{"compound": "WNb₃GdC₅", "space_group": "R3m", "method": "DFT (r2SCAN)", "largest atomic moment [μB]": 6.90, "magnetisation [T]": 0.68, "size of the spin polarisation at Fermi level [%]": 6, "lead of parallel spins over the best other order [meV per magnetic atom]": 1}
{"compound": "CrCl₂ (chromium(II) chloride)", "space_group": "Pnnm", "method": "r²SCAN+U", "largest atomic moment [μB]": 3.44, "magnetisation [T]": 0.00, "lead of parallel spins over the best other order [meV per magnetic atom]": -3, "observed": "ordered moment 3.86 μB (distorted rutile, for Cr)"}
{"compound": "Mn₂TeO₆", "space_group": "P-31m", "method": "r²SCAN+U", "largest atomic moment [μB]": 3.50, "magnetisation [T]": 0.99, "size of the spin polarisation at Fermi level [%]": 100, "lead of parallel spins over the best other order [meV per magnetic atom]": 12}
{"compound": "FeMnNaF₆", "space_group": "P4₂nm", "method": "r²SCAN+U", "largest atomic moment [μB]": 4.22, "magnetisation [T]": 0.00, "lead of parallel spins over the best other order [meV per magnetic atom]": -70.1, "observed": "FeMnNaF6 (P321): ordered moment 4.7 μB (for Mn, 2 K, neutron powder diffraction)"}
{"compound": "MoCrSr₂O₆", "space_group": "Fm-3m", "method": "DFT (r2SCAN)", "largest atomic moment [μB]": 2.19, "magnetisation [T]": 0.20, "size of the spin polarisation at Fermi level [%]": 100, "lead of parallel spins over the best other order [meV per magnetic atom]": 144}
{"compound": "MnLa₂LiO₆", "space_group": "P-1", "method": "DFT (r2SCAN)", "remark": "the magnetic order is undecided", "largest atomic moment [μB]": 1.96, "magnetisation [T]": 0.21, "lead of parallel spins over the best other order [meV per magnetic atom]": 0.0}
{"compound": "Cr(OH)Cl₂·H₂O", "space_group": "Cm", "method": "r²SCAN+U+rVV10", "largest atomic moment [μB]": 2.43, "magnetisation [T]": 0.34, "lead of parallel spins over the best other order [meV per magnetic atom]": 0.8}
{"compound": "SnEuLi₂", "space_group": "Fm-3m", "method": "r²SCAN+rVV10", "largest atomic moment [μB]": 6.85, "magnetisation [T]": 0.96, "size of the spin polarisation at Fermi level [%]": 86, "lead of parallel spins over the best other order [meV per magnetic atom]": 4.5}
{"compound": "Mn4Fe5Co", "space_group": "P4mm", "method": "DFT (r2SCAN)", "largest atomic moment [μB]": 3.70}
{"compound": "PdMnGe", "space_group": "Pnma", "method": "DFT (r2SCAN)", "remark": "the magnetic order is undecided", "largest atomic moment [μB]": 3.95, "magnetisation [T]": 0.00, "size of the spin polarisation at Fermi level [%]": 0.0, "lead of parallel spins over the best other order [meV per magnetic atom]": -3, "observed": "PdMnGe (P-62m): net moment 1.17 μB/atom (at 6 K)"}
{"compound": "Al₂Fe₃Ag₅Se₁₀", "space_group": "Pm", "method": "DFT (r2SCAN)", "largest atomic moment [μB]": 3.49, "magnetisation [T]": 0.00, "lead of parallel spins over the best other order [meV per magnetic atom]": -369}
{"compound": "MnCrO₄ (manganese chromate)", "space_group": "I4₁/a", "method": "r²SCANh", "largest atomic moment [μB]": 2.58, "magnetisation [T]": 1.05, "lead of parallel spins over the best other order [meV per magnetic atom]": 5, "observed": "Mn0.5Cr0.5O2 (alloy, orthorhombically distorted rutile, CaCl2 type, Pnnm): saturation moment per atom 0.107 μB"}
{"compound": "MoHgF₃", "space_group": "Pm-3m", "method": "DFT (PBE)", "largest atomic moment [μB]": 1.73, "magnetisation [T]": 0.00, "lead of parallel spins over the best other order [meV per magnetic atom]": -160}
{"compound": "PtPd₂Fe₃", "space_group": "Pmmm", "method": "DFT (r2SCAN)", "largest atomic moment [μB]": 3.48, "magnetisation [T]": 1.45, "size of the spin polarisation at Fermi level [%]": 64, "lead of parallel spins over the best other order [meV per magnetic atom]": 36}
{"compound": "double perovskite Ba2MnWO6", "space_group": "Fm-3m", "method": "DFT (r2SCAN)", "largest atomic moment [μB]": 4.18, "magnetisation [T]": 0.00, "lead of parallel spins over the best other order [meV per magnetic atom]": -16, "observed": "ordered moment 4.5 μB (for Mn, give or take 0.1, at 2 K, by neutron diffraction, on a powder)"}
{"compound": "VCrLa₂O₆", "space_group": "P2₁/c", "method": "r²SCAN+rVV10", "largest atomic moment [μB]": 2.28, "magnetisation [T]": 0.10, "lead of parallel spins over the best other order [meV per magnetic atom]": -72}
{"compound": "NbRuLi₂O₆", "space_group": "R3", "method": "DFT (r2SCAN)", "largest atomic moment [μB]": 1.44, "magnetisation [T]": 0.00, "lead of parallel spins over the best other order [meV per magnetic atom]": -48}
{"compound": "PdNi₂Cl₆", "space_group": "C2/m", "method": "r²SCAN+U", "largest atomic moment [μB]": 1.67, "magnetisation [T]": 0.00, "lead of parallel spins over the best other order [meV per magnetic atom]": -2}
{"compound": "trirutile V₂LiF₆", "method": "r²SCAN+U+rVV10", "largest atomic moment [μB]": 1.91, "magnetisation [T]": 0.58, "size of the spin polarisation at Fermi level [%]": 100, "lead of parallel spins over the best other order [meV per magnetic atom]": 14}
{"compound": "CrScRb₂F₆", "space_group": "Fm-3m", "method": "r²SCAN+U", "remark": "the magnetic order is undecided", "largest atomic moment [μB]": 4.02, "magnetisation [T]": 0.35, "lead of parallel spins over the best other order [meV per magnetic atom]": 0.0}
{"compound": "LiFePdF6", "space_group": "P-31c", "method": "DFT (r2SCAN)", "largest atomic moment [μB]": 3.97, "magnetisation [T]": 0.34}
{"compound": "RhZnF₇", "space_group": "Imma", "method": "DFT (PBE)", "largest atomic moment [μB]": 0.92, "magnetisation [T]": 0.00, "lead of parallel spins over the best other order [meV per magnetic atom]": -3}
{"compound": "Rh₂NiLi", "space_group": "Imm2", "method": "DFT (r2SCAN)", "largest atomic moment [μB]": 0.71, "magnetisation [T]": 0.00, "size of the spin polarisation at Fermi level [%]": 0.0, "lead of parallel spins over the best other order [meV per magnetic atom]": -14}
{"compound": "LuYb₃CeO₅", "space_group": "R3m", "method": "r²SCAN+U", "largest atomic moment [μB]": 0.96, "magnetisation [T]": 0.01, "size of the spin polarisation at Fermi level [%]": 2, "lead of parallel spins over the best other order [meV per magnetic atom]": -11}
{"compound": "filled skutterudite Fe₄UP₁₂", "method": "DFT (r2SCAN)", "largest atomic moment [μB]": 1.91, "magnetisation [T]": 0.10, "observed": "net moment 0.0765 μB/atom (by high-field magnetisation)"}
{"compound": "Ni₃S₂ (nickel subsulfide)", "space_group": "P2₁/m", "method": "DFT (r2SCAN)", "remark": "the magnetic order is undecided", "largest atomic moment [μB]": 0.73, "magnetisation [T]": 0.00, "size of the spin polarisation at Fermi level [%]": 0.0, "lead of parallel spins over the best other order [meV per magnetic atom]": -1}
{"compound": "Os3C4O4I8", "space_group": "P-1", "method": "r²SCAN+rVV10", "largest atomic moment [μB]": 1.17, "magnetisation [T]": 0.00, "lead of parallel spins over the best other order [meV per magnetic atom]": -7}
{"compound": "Mn2V3O8", "space_group": "Cm", "method": "r²SCAN+U", "largest atomic moment [μB]": 3.94, "magnetisation [T]": 0.00, "lead of parallel spins over the best other order [meV per magnetic atom]": -6.4}
{"compound": "MoScO₄", "space_group": "I4₁/a", "method": "DFT (r2SCAN)", "largest atomic moment [μB]": 0.45, "magnetisation [T]": 0.00, "lead of parallel spins over the best other order [meV per magnetic atom]": -3}
{"compound": "K₂PdF₄ (potassium tetrafluoropalladate(II))", "space_group": "I4/mmm", "method": "DFT (r2SCAN)", "largest atomic moment [μB]": 1.25, "magnetisation [T]": 0.00, "lead of parallel spins over the best other order [meV per magnetic atom]": -368}
{"compound": "Pd₃Fe₁₁Li₂N₄", "space_group": "C2/m", "method": "DFT (r2SCAN)", "largest atomic moment [μB]": 3.04, "magnetisation [T]": 1.64, "size of the spin polarisation at Fermi level [%]": 60, "lead of parallel spins over the best other order [meV per magnetic atom]": 25}
{"compound": "Sn₃Gd", "space_group": "Pm-3m", "method": "DFT (r2SCAN)", "largest atomic moment [μB]": 7.13, "magnetisation [T]": 0.00, "size of the spin polarisation at Fermi level [%]": 0.0, "lead of parallel spins over the best other order [meV per magnetic atom]": -27}